Computed values

monoclinic Ca<sub>7</sub>Ag<sub>16</sub>HgTe<sub>16</sub> (calcium silver mercury telluride) in C2 | PBEsol | V/N: 26.1 Å3/atom
cubic Hf<sub>7</sub>Se (hafnium selenide) in Fm-3m | r2SCAN | V/N: 21.2 Å3/atom
Cu2NdZn9 in I41/amd, No. 141 | r2SCAN | V/N: 15.0 Å3/atom
monoclinic Ca<sub>5</sub>Si<sub>2</sub>N<sub>6</sub> in C2/m | HSE06 | V/N: 14.1 Å3/atom; vs expt.: volume 14.34 Å³/atom (293 K, diffraction)
SmGaTe2 in P21/m | r²SCAN+rVV10 | V/N: 27.5 Å3/atom
monoclinic Ti<sub>7</sub>Zn<sub>16</sub>SiO<sub>32</sub> in C2/m | r²SCANh | V/N: 10.6 Å3/atom
trigonal Be<sub>35</sub>MoO<sub>36</sub> (beryllium molybdenum oxide) in P3m1 | r²SCAN0 | V/N: 6.9 Å3/atom
Ti2MoIn in P4/mmm | r2SCAN | V/N: 17.4 Å3/atom
GdRu2Si2 in I4/mmm | r2SCAN | V/N: 16.7 Å3/atom
tetragonal ZnIn<sub>2</sub>SnP<sub>4</sub> (zinc indium tin phosphide) in I-4 | r²SCAN+rVV10 | V/N: 23.9 Å3/atom
tetragonal Pd<sub>4</sub>S (palladium sulfide) in P-42<sub>1</sub>c | OFR2 | V/N: 14.6 Å3/atom
orthorhombic Mn<sub>2</sub>B<sub>3</sub> (manganese boride) in Cmcm, without spin polarization | r2SCAN | V/N: 7.5 Å3/atom
orthorhombic FeB<sub>2</sub> (iron boride) in Pmmn | r2SCAN | V/N: 7.6 Å3/atom; vs expt.: FeB2 (P6/mmm): volume 8.12 Å³/atom (diffraction)
Pb16CrTi15O48 in Fm-3m | PBEsol | V/N: 12.0 Å3/atom
orthorhombic BaAgO<sub>2</sub> (barium silver oxide) in Cmcm | r2SCAN | V/N: 18.1 Å3/atom
rhombohedral NbZrCCl in R3m | r2SCAN | V/N: 16.0 Å3/atom
monoclinic HgCd<sub>2</sub>Te<sub>3</sub> (mercury cadmium telluride) in Cc | r²SCAN+rVV10 | V/N: 34.6 Å3/atom
monoclinic CdS<sub>2</sub>O<sub>7</sub> in P2<sub>1</sub>/c | r2SCAN | V/N: 14.0 Å3/atom
CsCd(NO3)Cl2 in P63/mmc | r²SCAN+rVV10 | V/N: 23.4 Å3/atom
HfTaB4 in P6/mmm | r2SCAN | V/N: 9.5 Å3/atom
orthorhombic intermetallic YMnAl in Imma | r2SCAN | V/N: 20.2 Å3/atom
NaIrO2 in R-3m | r2SCAN | V/N: 11.1 Å3/atom
cesium chlorochromate in P2<sub>1</sub>/c, #14 | r²SCAN+rVV10 | V/N: 21.6 Å3/atom
cubic Cu<sub>3</sub>AsS<sub>4</sub> in P-43m | r2SCAN | V/N: 18.2 Å3/atom; vs expt.: Cu3AsS4 (Pmn21): volume 18.27 Å³/atom (diffraction)
tetragonal ZrV<sub>2</sub>N (zirconium vanadium nitride) in P4/nmm | r2SCAN | V/N: 13.3 Å3/atom
orthorhombic Cs<sub>2</sub>PtAs<sub>2</sub> (cesium platinum arsenide) in Cmcm | r2SCAN | V/N: 34.5 Å3/atom
tetragonal AgZnGaSe<sub>3</sub> (silver zinc gallium selenide) in I-42d | HSE06 | V/N: 24.4 Å3/atom
cubic CaNb<sub>2</sub>O<sub>6</sub> (calcium niobium oxide) in Pm-3 | HSE06 | V/N: 13.0 Å3/atom; vs expt.: CaNb2O6 (Pbcn): volume 12.41 Å³/atom (diffraction)
TbFe6Ga6 in Immm | r2SCAN | V/N: 14.2 Å3/atom
triclinic Hf<sub>8</sub>O<sub>15</sub> (hafnium oxide) in P1, without spin polarization | r2SCAN | V/N: 11.9 Å3/atom
monoclinic Ag<sub>2</sub>CuFeO<sub>4</sub> (silver copper iron oxide) in P2/m | r²SCAN+U | V/N: 12.3 Å3/atom
BaNpO4(OH)·H2O in P-1 | r²SCAN+rVV10 | V/N: 12.8 Å3/atom